DFT results

crystal	space group	case	functional	remark	result	measured
CdZn5SeTe5	P3m1	-	r²SCAN+D3(BJ)	-	calculated minimum direct energy gap 0.930 eV	-
CrSi2	P6422	-	DFT (r2SCAN)	-	V/N 11.6 A^3/atom	volume = 12.02 Å³/atom (diffraction)
Sn3S2Se4	R3	at 2 GPa	PBE+D3(BJ)	doubtful	static ε_r 21.7	-
InGaPAs	R3m	-0.75% uniaxial strain along [0001]	DFT (PBEsol)	-	V/N 23.9 A^3/atom	-
Se	C2/m	-	HSE06+D3(BJ)	-	calculated electronic band gap 0.00 eV	Se (P3121): band gap = 1.85 eV (300 K)
Mn-Fe-Pd-Ni compound MnFePd3Ni3	P2/m	-	WC	-	calculated electronic band gap 0.00 eV	-
strontium zirconium ruthenium oxide (Sr2ZrRuO6)	I4/m	-4.5% biaxial strain in the (001) plane	DFT (r2SCAN)	-	spin polarisation near the Fermi level -100 %; maximum local spin moment 1.444 μB; energy difference ΔE with respect to the unstrained lattice 58.30 meV/atom; mean in-plane stress (negative in compression) -16.61 GPa	-
WGe3O8	C2	on the lattice of WSi3O8	HSEsol	-	calculated minimum direct energy gap 2.344 eV	-
lead bismuth tantalum oxide (Pb2BiTaO6)	Amm2	+1% biaxial strain in the (001) plane	DFT (PBEsol)	-	V/N 16.7 A^3/atom	-
SnCd2S3	I4/mmm	-	DFT (PBEsol)	-	V/N 21.0 A^3/atom	-
θ-Al2O3	C2/m	-	DFT (LDA)	-	m_h* (harmonic average over directions) 3.485 m_0	-
tetragonal PbTiO3	-	+1.5% biaxial strain in the (100) plane	WC	without LO-TO splitting	highest optical phonon frequency at Γ 615 1/cm	unstrained PbTiO3 (tetragonal perovskite, P4mm): highest zone-centre phonon = 626.8 cm⁻¹ (ceramic, 300 K, unpolarised Raman)